First-principles data

* tetragonal Ag1 Se1 Te2 in No. 139: MACE-MPA-0 (machine-learned potential) elastic-constant Debye temperature TD 188.7 K
* LaTaO4 in I-4m2: WC volume 16.1 Å^3/atom; vs measured: LaTaO4 (Cmc21): volume 13.72 Å³/atom (diffraction)
* TiH in Fm-3m, Fe substituting for Ti, 1 in 16: DFT (r2SCAN) electronic DOS in a window of about ±0.4 eV centered on the Fermi energy 0.694 states/eV per atom, spin polarisation of the electronic states near the Fermi level -1.65 %, net magnetic moment of the simulation cell (spin only) 1.472 μ_B, maximum site-projected spin moment 2.631 μ_B
* orthorhombic ordered GaP0.4As0.6(100) slab in No. 44, film 5.9 angstroms in thickness: HSE06@PBE computed direct gap Eg,dir 1.216 eV; vs measured: bulk GaP0.4As0.6 (alloy, F-43m): band gap 1.91 eV (300 K)
* monoclinic Ge1 Sb4 Se8 Sn1 in No. 8, ultrathin sheet, 2-layer: PBE+D3(BJ) avg. NN distance rNN 2.775 angstrom, geometric thickness (center to center of the outermost atoms) 23.55 angstrom, average spacing between adjacent layers 13.04 angstrom
* PbS, (001) film, about 12 Å thick, with Sn for the outermost Pb: optB86b-vdW electron affinity (EA) 3.67 eV
* monoclinic ordered SnS0.5Se1.5 in No. 11: PET-OMAD-S+D3(BJ) (machine-learned potential) (remark: doubtful: it relaxed to a cell whose proportions differ from the given one's by over 8%) bulk modulus K 44 GPa
* rhombohedral Al7 As2 P2 Sb3 in No. 160: MACE-MPA-0 (machine-learned potential) ΔHf -0.33 eV/atom
* orthorhombic Cd1 Pb3 Se2 Sn2 Te4 in No. 65: WC electronic DOS in a window of about ±0.4 eV centered on the Fermi energy 0.128 states/eV per atom
* Ga4SeS3 in Cm, sheet, 3 layers: PBE0@PBE (remark: doubtful) ionisation energy 6.60 eV
* TaNbN2 in P-6m2, (11-20) surface, 8.9 Å film: DFT-PBEsol work function 3.78 eV
* cubic C3 N1 Zr4 in No. 221: DFT-PBEsol density ρ 6.895 g/cc, avg. NN distance rNN 2.320 angstrom, a 4.641 angstrom, average distance from N to its 6 nearest neighbors 2.320 angstrom, average distance from C to its 6 nearest neighbors 2.320 angstrom